Calculated properties

zincblende SiGe in F-43m, cubic, pressure: 2 GPa by DFT (PBE) (remark: without LO-TO splitting) -> top zone-centre optical mode 407 cm^-1; vs measured: Si0.5Ge0.5 (diamond-type random alloy, Fd-3m): highest zone-centre phonon = 490 cm⁻¹ (film, 300 K, Raman scattering)